Simulation summary

crystal  symmetry  functional  result  lab value
wurtzite AlN  P63mc  GW (G₀W₀@LDA)  theoretical minimum direct band gap 5.847 eV  band gap 6.2 eV (wurtzite, 298 K)
hexagonal WC  P-6m2  MACE-MPA-0 (machine-learned potential)  Voigt–Reuss–Hill shear modulus 255.9 GPa; polycrystalline Young's modulus (Hill) 655.1 GPa; stiffness matrix element C11 833.7 GPa; stiffness matrix element C12 306.1 GPa; stiffness matrix element C13 313.0 GPa; stiffness matrix element C33 942.7 GPa  shear modulus 304 GPa (polycrystal, ultrasonic velocities to 14 GPa), Young's modulus 669 GPa (297 K), C11 720 GPa (single crystal), C12 254 GPa (single crystal), C13 267 GPa (single crystal), C33 972 GPa (single crystal, ultrasonic pulse-echo)